DFT results

cubic CrN
functional: hybrid DFT (HSE06)
remark: not the ground state
largest on-site spin moment: 2.881 Bohr magnetons
experiment: ordered moment 2.4 μB (for Cr, in the orthorhombic phase below the Néel point, by neutron diffraction)

LaCrS$_3$(010) surface (space group Pnma, No. 62), 3.8 Å thick film
functional: DFT (r2SCAN)
largest on-site spin moment: 2.713 Bohr magnetons

CuMnBr6 (space group C2/m), Ag substituting for Cu, 1 in 4
functional: rVV10
largest on-site spin moment: 2.922 Bohr magnetons

CuTa$_2$O$_6$ (space group P-1, No. 2)
functional: DFT (PBEsol)
remark: not the ground state
largest on-site spin moment: 0.620 Bohr magnetons

CaFeIrP$_2$(100) surface (space group I-4m2, No. 119), 3.9 Å thick film
functional: hybrid DFT (HSE06)
remark: doubtful: the cells may differ in a second way, such as a distortion that only some of them made, so their differences needn't come from the stated change
largest on-site spin moment: 2.899 Bohr magnetons

Sr$_2$MnGe$_2$OS$_6$ (space group P-42$_1$m, No. 113)
functional: r2SCAN+rVV10
remark: not the ground state
largest on-site spin moment: 4.335 Bohr magnetons

ordered Mg$_{0.5}$Zn$_{1.5}$SnO$_4$ (space group Imm2, No. 44), neutral V$_{Zn}$ (6-fold site), 28-site supercell
functional: r2SCAN+D3(BJ)
largest on-site spin moment: 0.329 Bohr magnetons

GdNi$_2$ (space group Fd-3m, No. 227)
functional: hybrid DFT (HSE06)
largest on-site spin moment: 7.106 Bohr magnetons

VOF$_2$ (space group Imm2, No. 44)
functional: DFT (r2SCAN)
largest on-site spin moment: 1.066 Bohr magnetons

2H-ScCuO$_2$ (space group P6$_3$/mmc, No. 194), Ir$_{Cu}$, 1-in-8 replacement
functional: hybrid DFT (HSE06)
remark: doubtful: differences from other cells or methods may come from unequal k-meshes, smearings or other settings
largest on-site spin moment: 1.201 Bohr magnetons

Ni$_2$PtF$_8$(001) surface (space group C2/m, No. 12), 12.5 Å thick film
functional: GAM
remark: not the ground state
largest on-site spin moment: 1.659 Bohr magnetons

Fe$_6$Co$_3$Pt$_4$Ni$_3$ (space group Cmmm, No. 65), Ga$_{Co}$ (next to 8 Fe and 4 Pt), 1-in-6 replacement
functional: hybrid DFT (HSE06)
largest on-site spin moment: 3.464 Bohr magnetons

melilite-type Ba$_2$FeGe$_2$O$_7$
functional: r2SCAN+rVV10
largest on-site spin moment: 3.448 Bohr magnetons

Li3PrSb2 (space group No. 164), (10-10) surface plane, 3.9 Å thick
functional: MGGAC
largest on-site spin moment: 2.078 Bohr magnetons

NiAsO$_4$(100) surface (space group I4$_1$md, No. 109), 9.3 Å thick film
functional: DFT (r2SCAN)
largest on-site spin moment: 1.248 Bohr magnetons

AgMnSe$_2$(11-20) surface (space group R3m, No. 160), 3.7 Å thick film
functional: hybrid DFT (HSE06)
remark: not the ground state
largest on-site spin moment: 4.008 Bohr magnetons